Calculated properties

Q: What does rSCAN give for Ta2NbCN2 (space group Pm) (on the lattice of Ta2VCN2)?
A: The theoretical band gap is 0.00 eV.

Q: What does MACE-MPA-0 (machine-learned potential) give for CSiO4 (space group P321)?
A: The heat of formation is -1.79 eV per atom.

Task: estimate the PBEsol result for Sc2In3GaN6 (space group Cm) (-2.4% biaxial strain in the (001) plane).
Answer: volume 11.3 A^3/atom

Q: What does PET-OMat-S (machine-learned potential) give for cubic boron arsenide (space group F-43m)?
A: The volume is 14.0 A^3/atom.
Experimentally, BAs (F-43m) has a volume of 13.63 Å³/atom (diffraction).

Task: estimate the PBEsol result for NiAs-type chromium monotelluride (spins alternating (0001) planes).
Answer: volume 20.9 A^3/atom
In experiments on CrTe (P63/mmc), the volume is 21.31 Å³/atom (diffraction).

Task: estimate the PBE result for B1 iron(II) oxide (+4.5% uniaxial strain along [111]).
Answer: volume 10.0 A^3/atom
In experiments on unstrained FeO (Fm-3m), the volume is 10.12 Å³/atom (298 K, diffraction).

Task: estimate the MACE-MPA-0 (machine-learned potential) result for Li2PbNb2O7 (space group I4/mmm) (remark: without LO-TO splitting).
Answer: highest optical phonon frequency at Γ 762 cm⁻¹

Task: estimate the PBE+D3(BJ) result for MoSSe (space group P-3m1).
Answer: volumetric mass density 6.212 g/cc, mean nearest-neighbour distance 2.444 Å, unit-cell parameter a 3.211 Å, cell length c 12.40 Å and mean Mo-site bond distance (CN = 6) 2.463 Å